First-principles data

We ran PW91 on the (11-20) face of Hg₂PBr [R3m, #160] (6.5 Å thin film) and found that its calculated bandgap is 1.85 eV.
We ran r2SCAN0 on rock-salt SrS [Fm-3m, #225] and found that its calculated bandgap is 4.36 eV. When SrS (Fm-3m) is measured, the band gap is 4.1 eV (298 K).
When the (001) face of rock-salt InN (9.4 Å thin film) is calculated with PBE+D3, the calculated bandgap is 0.00 eV. In experiments on bulk InN (P63mc), the band gap is 0.67 eV.
We ran DFT (r2SCAN) on the (100) face of ZrHfS₄ [I-4m2, #119] (7.6 Å thin film) and found that its calculated bandgap is 1.07 eV.
When a two-dimensional (2D) nanosheet of InTe [R3m, #160] (thickness of 2 layers) is calculated with PBE+D3(BJ), the calculated bandgap is 0.96 eV. When InTe (P63/mmc) is measured, the band gap is 1.8 eV (film, 2 layers, scanning tunnelling spectroscopy).
When a film with its surfaces parallel to the (10-10) planes of Bi₂LaLi₃ (thickness ≈ 12 Å, Ag substituted for the outermost Li) is calculated with MS2, the calculated bandgap is 0.00 eV.
We ran DFT (r2SCAN) on the (100) face of HgCd₂SSe₂ [Imm2, #44] (6.4 Å thin film) and found that its calculated bandgap is 1.51 eV.
When PbCdPt [P4/nmm, #129] is calculated with DFT-PBE, the calculated bandgap is 0.00 eV.